Simulation summary

At the r2SCAN meta-GGA level, a two-dimensional (2D) nanosheet of Bi1 Sb3 Se1 Te5 (+4% uniaxial strain in its plane, at right angles to a shortest lattice vector) shows a calculated direct gap Eg,dir of 1.093 eV.

At the MN12-SX level, LaAuO2 (Pnnm) (+1% biaxial strain in the (010) plane) shows a calculated direct gap Eg,dir of 3.521 eV.

At the r2SCAN+D3(BJ) level, S2 Se4 Ti1 Zr2 (P3m1) (+2% biaxial strain in the (0001) plane, other dimensions held) shows a calculated direct gap Eg,dir of 0.454 eV.

At the HSE06+D3 level, CdI2-type NiO₂ shows a calculated direct gap Eg,dir of 2.841 eV.

At the HSE06 hybrid DFT level, Al1 Au3 O6 (C2/m) (-1% uniaxial strain along [010]) shows a calculated direct gap Eg,dir of 2.742 eV, an energy difference ΔE with respect to the unstrained lattice of 1.014 meV/atom and a stress along the uniaxial loading direction (positive for tension) of -2.545 GPa.

At the DFT (PBEsol) level, Bi1 Cl6 Sc1 (R3̄) shows a calculated direct gap Eg,dir of 3.029 eV.

At the CAM-B3LYP level, C22H18N4O6S2 (P21/c) (+1% uniaxial strain along [100]) (remark: doubtful: the k-mesh, or the interpolation on it, may be too coarse) shows a calculated direct gap Eg,dir of 4.498 eV.

At the GW (G0W0 from r2SCAN) level, Cd1 O6 Sc2 Sn1 (R3) shows a calculated direct gap Eg,dir of 4.450 eV.

At the DFT (PBEsol) level, Au2 K1 P1 (I4̄2d) shows a calculated direct gap Eg,dir of 0.622 eV.

At the DFT (PBEsol) level, Bi1 Cs6 Sb1 Te6 (R3m) shows a calculated direct gap Eg,dir of 0.898 eV.

In the lab, unstrained Ag2 Ge1 S3 (Cmc21) shows a smallest direct gap of 2.13 eV (powder, UV-vis diffuse reflectance). According to MN15, Ag2 Ge1 S3 (Cc) (-3% biaxial strain in the (001) plane) has a calculated direct gap Eg,dir of 3.066 eV.

According to evGW0@r2SCAN, Br2 I1 Sn1 (C2/m) (-3% biaxial strain in the (001) plane) has a calculated direct gap Eg,dir of 4.552 eV.

At the HSE06 hybrid DFT level, Cu1 Ga2 Sb1 Se2 (I4̄m2) shows a calculated direct gap Eg,dir of 0.302 eV.

According to evGW0@PBEsol, Ga8 S3 Se5 (P3m1) has a calculated direct gap Eg,dir of 2.236 eV.

According to r2SCAN meta-GGA, Al1 As2 In5 P4 (P1) (+1% biaxial strain in the (010) plane) has a calculated direct gap Eg,dir of 1.027 eV.

At the HSE06+D3 level, C2F4 (P21/c) (at 2 GPa) shows a calculated direct gap Eg,dir of 6.736 eV.

According to r2SCANh, Cd4 Mg1 Se5 (I4̄) has a calculated direct gap Eg,dir of 1.970 eV.

At the HSE06 hybrid DFT level, Al2 Hg1 Te4 (P4̄2m) shows a calculated direct gap Eg,dir of 1.593 eV, a Voigt–Reuss–Hill shear modulus of 17.76 GPa, an E_VRH of 45.15 GPa, an elastic stiffness coefficient c11 of 51.13 GPa, an elastic stiffness coefficient c12 of 33.50 GPa and an elastic stiffness coefficient c13 of 21.58 GPa.

At the HSE06 hybrid DFT level, O6 Sc2 Sn1 Zn1 (R3) shows a calculated direct gap Eg,dir of 4.870 eV and a median of the optical transition energies of 10.28 eV.

Measurements on unstrained TaNO (P21/c) find a smallest direct gap of 2.67 eV (powder, optical). According to r2SCAN0, baddeleyite-type TaNO (+0.75% shear strain between [001] and [010]) has a calculated direct gap Eg,dir of 4.406 eV.

At the DSH level, S4 Se1 Sr3 Te1 Zn3 (C2) shows a calculated direct gap Eg,dir of 2.418 eV.

According to rVV10, H8 N2 S2 Si4 (C2/c) (-2% biaxial strain in the (100) plane) has a calculated direct gap Eg,dir of 3.275 eV.

According to r2SCAN+D3(BJ)-ATM, C10H8N3O6V (C2) has a calculated direct gap Eg,dir of 3.276 eV.

At the vdW-DF-cx level, NiN4H6O4 (C2/m) (at 2 GPa) shows a calculated direct gap Eg,dir of 1.427 eV.

At the rVV10 level, CAl4Cl6O (R3m) (at 0.5 GPa) shows a calculated direct gap Eg,dir of 2.426 eV.

According to DFT (PBEsol), Al4 As2 Ga1 In1 P4 (Cm) (+4.5% uniaxial strain along [001]) has a calculated direct gap Eg,dir of 1.283 eV.

At the r2SCAN meta-GGA level, Ba1 Ca1 Ge1 S4 (P2₁/m) (-3% uniaxial strain along [100]) shows a calculated direct gap Eg,dir of 3.064 eV.

According to HSEsol, ZrTi2GeO8 (Cm) (at 5 GPa) has a calculated direct gap Eg,dir of 4.519 eV.

At the DFT-LDA level, C₁₆H₂Br₂F₁₀N₄ (P1̄) (at 2 GPa) shows a calculated direct gap Eg,dir of 1.843 eV.

At the DD-r2SCANH level, SbGaO3 (R3m) shows a calculated direct gap Eg,dir of 5.371 eV.

Experimentally, unstrained CaTiO3 (orthorhombic perovskite, Pnma) has a smallest direct gap of 3.5 eV (Gamma-Gamma, approximate). At the r2SCAN+D3(BJ) level, tetragonal CaTiO₃ (-1.5% uniaxial strain along [110]) shows a calculated direct gap Eg,dir of 2.780 eV.

Experimentally, Ne (Fm-3m) has a band gap of 21.58 eV (at an unstated temperature, by optical transmission, on a film). According to HSE06+D3, Ne (Fm3̄m) (remark: doubtful: the pseudopotential, basis or grid may have caused an error) has a calculated direct gap Eg,dir of 14.71 eV, a reciprocal of the direction-averaged inverse hole effective mass of 5.473 m₀, a Voigt–Reuss–Hill shear modulus of 2.28 GPa, an E_VRH of 5.94 GPa, an elastic stiffness coefficient c11 of 6.92 GPa and an elastic stiffness coefficient c12 of 4.02 GPa.